## monoclinic ordered K2Cd0.5Zn0.5Sn (Cm)
HSE06 results
remark: doubtful: it includes the strain energy of another functional's geometry
energy relative to the C2/m order with 100% unlike pairs: -0.376 meV/atom

## tetragonal Zr2RuPt3Si4 (P-4m2), at a pressure of 15 GPa
M06-SX results
density of states within about 0.2 eV of the Fermi level: 0.220 states/eV per atom

## orthorhombic Ti2Au3 (Cmcm)
optB88-vdW results
density of states within about 0.2 eV of the Fermi level: 0.676 states/eV per atom
spin polarisation near the Fermi level: 26.69 %
largest spin moment on one atom: 0.660 μB

## orthorhombic TiSi (Cmmm)
MS2 results
remark: doubtful: it includes the strain energy of another functional's geometry
formation energy: -0.4 eV/atom
experiment: TiSi (Pnma): formation enthalpy = -39.2 kcal/mol, or -0.85 eV/atom (298 K)

## rhombohedral ordered GaP0.4As0.2Sb0.4 (R3m)
PET-MAD-S 1.6 (machine-learned potential) results
bulk modulus: 61 GPa

## antifluorite Mg2Sn
PBEsol results
Poisson's ratio (Hill average): 0.231
longitudinal speed of sound in a polycrystal: 4.768 km/s
transverse speed of sound in a polycrystal: 2.820 km/s
elastic Debye temperature: 315.8 K
experiment: Debye temperature = 340 K (from elastic constants, from measured elastic constants)

## TaVO4 (Pmc21)
r²SCAN results
lowest optical phonon at the zone centre (negative if imaginary): 30.30 cm⁻¹

## C40 CrSi2, uniaxial strain ε = -1% along [11-20]
HSE06 results
volume: 11 Å³/atom
experiment: unstrained CrSi2 (P6422): volume = 12.02 Å³/atom (diffraction)